First-principles data

T2-phase NaNbO3 was studied in PBE, where its theoretical band gap equals 1.67 eV. As measured, NaNbO3 (Pbcm) has a band gap of 3.48 eV.
6H-GeC (P63mc before relaxation) was studied in r²SCAN, where its theoretical band gap equals 2.36 eV.
Sn3GeO4 (Cm) was studied in HSE06@PBE, where its theoretical band gap equals 2.18 eV.
Cd3Ga2O6 (R3m) was studied in LDA, where its theoretical band gap equals 0.00 eV.
Within PBE, karrooite (MgTi2O5) (Cmcm) (+3% biaxial strain in the (001) plane) is found to have a theoretical band gap of 2.57 eV. Experimentally, unstrained MgTi2O5 (Cmcm) has a band gap of 3.6 eV (298 K).
cubic perovskite CaHfO3 (Pm-3m) was studied in r²SCAN, where its theoretical band gap equals 4.28 eV.
Within HSE06, WMoO6 (Pmc21) is found to have a theoretical band gap of 2.63 eV.
HfMoN2 (P-3m1) (+1.5% [1-100] uniaxial strain) was studied in optB88-vdW, where its theoretical band gap equals 0.00 eV.
Within PBE0@PBE, Ba3ZrHf2O9 (P4/mmm) (fixed Pb3ZrHf2O9 cell) is found to have a theoretical band gap of 6.02 eV.
Within PBE, Ca2SeSO6 (Pmn21) ((001) plane strained biaxially by +3.6%) is found to have a theoretical band gap of 4.24 eV.
NaSnP (P63mc) was studied in HSE06, where its theoretical band gap equals 1.07 eV. As measured, it has an optical gap of 0.95 eV (from a Tauc plot for an indirect gap, at an unstated temperature, by diffuse reflectance).
Within RPBE, cuprite (Cu2O) is found to have a theoretical band gap of 0.45 eV. Experimentally, it has a band gap of 2.17 eV (0 K).
Within PBE, BiCo6InN2 (P4/mmm) is found to have a theoretical band gap of 0.00 eV.
Within LDA, Ge2Sc2Te5 (P3m1) is found to have a theoretical band gap of 0.00 eV.
YAlO3 (R3) was studied in PBE, where its theoretical band gap equals 4.22 eV.
ordered Ga0.5Al0.5Sb (Cm) was studied in HSE06@PBE, where its theoretical band gap equals 0.93 eV.